Formula  Symmetry  observed  Theory  Cell volume per atom [Å^3/atom]
U2N3  P-3m1  volume 13.82 Å³/atom (diffraction)  DFT (PBEsol)  13